Simulation summary

HSE06 gives orthorhombic strontium yttrium oxide SrY2O4 in Cmcm a computed direct gap E_g^dir of 4.76 eV and a computed band gap in the presence of spin-orbit coupling of 4.69 eV. In experiments on SrY2O4 (Pnma), the band gap is 6.1 eV (vacuum-ultraviolet reflectance). r2SCAN+rVV10 predicts that cubic calcium silver antimonide Ca2AgSb in Fm-3m has a total DOS at the Fermi energy calculated with SOC of 0.04 per eV per atom. r2SCAN gives orthorhombic HfPd6Al5 intermetallic in Immm a reflectance at 450 nm of 50 %, a reflectance at 550 nm of 50 %, a reflectance at 633 nm of 54 % and a reflectance at 650 nm of 55 %. r2SCAN gives Zn3GaRhO6 in R3m a ⟨V_Bader⟩(Zn) of 10.3 Å3, a ⟨V_Bader⟩(Ga) of 7.7 Å3, a ⟨V_Bader⟩(Rh) of 12.9 Å3 and a ⟨V_Bader⟩(O) of 11.9 Å3. r2SCAN gives Mg2BN2Cl in Pbca a G-modulus of 33.3 GPa, a Young's modulus of 87.4 GPa, a Poisson's ratio (μ) of 0.31, a density ρ of 2.39 g/cm3, a bulk modulus of elasticity of 75.5 GPa and a universal anisotropy index A^U of 0.54. Experimentally, Mg2BN2Cl (orthorhombic) has a density of 2.385 g/cm³ (powder, X-ray density). r2SCAN gives tetragonal Mg2AgAu3 intermetallic in P4/mmm an Ag 4d PDOS at E_F (states/eV/Ag atom) of 0.037 and an Au 5d PDOS at E_F (states/eV/Au atom) of 0.050. r2SCAN gives rhombohedral silver scandium chloride Ag3ScCl6 in R-3 a modulus of the chlorine nuclear quadrupole coupling e²Qq/h of 11.0 MHz and a Cl NQR frequency ν_NQR (highest line) of 6.32 MHz. r2SCAN+U shifted to the HSE06 gap gives triclinic gadolinium vanadium oxide GdVO3 in P-1 a refractive index (589 nm, 66° from c) of 2.08, a refractive index at 589 nm for light polarized at 28° to a of 2.19 and a RI at 589 nm (vibration direction 24° from b) of 2.21. r2SCAN+rVV10 predicts that monoclinic thallium cerium vanadium selenide Tl3Ce2VSe6 in C2/m has a V/N of 28.1 A^3/atom. r2SCAN gives monoclinic lanthanum iridium oxide La3Ir2O in C2/c an average QTAIM charge of La of 1.54 e, an average QTAIM charge of Ir of -1.62 e and an average QTAIM charge of O of -1.39 e. r2SCAN gives cubic manganese iron silicide Mn2FeSi in F-43m a net spin moment of 0.50 μB/atom. r2SCAN+U gives monoclinic sodium nickel palladium oxide Na4NiPd3O8 in C2/m a Ni 3d orbital occupancy per atom of 8.2, a Ni 3d-band center vs. VBM (occupied states) of -3.98 eV, a Pd 4d orbital occupancy per atom of 8.1, a Pd 4d-band center vs. VBM (occupied states) of -3.93 eV, an O 2p orbital occupancy per atom of 5.0 and an O 2p-band center vs. VBM (occupied states) of -4.01 eV. r2SCAN gives NaCa2ReO6 in P21/c a ΔE(VB1–VB2) of 0.00 eV. r2SCAN gives orthorhombic Sc6Cu2In intermetallic in Immm a formation enthalpy of -0.27 eV/atom. r2SCAN+rVV10 predicts that monoclinic tin telluride Sn5Te6 in C2/m has a plasma energy ħω_p of 2.82 eV, a √⟨v_F²⟩ of 4.66 ×10⁵ m/s, a ρ_0λ product of 31.9 ×10⁻¹⁶ Ω m², a lowest plasma frequency ω_p of 2.70 eV, a maximum plasma energy ħω_p of 2.90 eV and a resistivity–mean free path product along the best axis of 29.9 ×10⁻¹⁶ Ω m². r2SCAN+rVV10 gives Y6CuTe2 in P-62m a distance between the nearest yttrium and copper atoms of 2.84 Å and a distance between the nearest yttrium and tellurium atoms of 3.23 Å. r2SCAN+U gives tetragonal strontium iron tungsten oxide Sr5Fe3W2O15 in I4/m an average QTAIM charge of Sr of 1.64 e, an average QTAIM charge of Fe of 1.81 e, an average QTAIM charge of W of 3.15 e and an average QTAIM charge of O of -1.33 e. r2SCAN+rVV10 gives monoclinic TlLuGeS3 in P21/m a ΔE(VB1–VB2) of 0.64 eV. r2SCAN gives Sc2Pd8Au in C2/m a ρ × λ (worst axis) of 19.4 ×10⁻¹⁶ Ω m². r2SCAN gives Ag5AuIn2 in Pbam an In 5p orbital occupancy per atom of 2.5 and a centre of gravity of the occupied In 5p states with respect to the Fermi energy of -3.55 eV. r2SCAN gives rhombohedral copper cobalt telluride Cu3Co3Te8 in R-3m a real part of the dielectric function at 633 nm of 2.5 and an imaginary part of the dielectric constant at a wavelength of 633 nm of 17. r2SCAN predicts that monoclinic LaPdCuSn2 intermetallic in P21/m has a V/N of 22.1 A^3/atom. r2SCAN predicts that tetragonal magnesium palladium platinum silicide Mg2PdPt3Si4 in P-4m2 has a V_zz at the Mg nucleus of 0.56 ×10²¹ V/m², an asymmetry parameter of the electric field gradient at Mg of 0.00, a modulus of the magnesium nuclear quadrupole coupling e²Qq/h of 2.69 MHz, a Mg NQR frequency ν_NQR (highest line) of 0.807 MHz, a V_zz at the Pd nucleus of 2.50 ×10²¹ V/m² and an asymmetry parameter of the electric field gradient at Pd of 0.00. r2SCAN+U+rVV10 gives monoclinic manganese scandium chloride MnScCl5 in C2/c an electron effective mass along [101] of 1.1 m0 and an electron effective mass at 2° from [10−1] of 32 m0.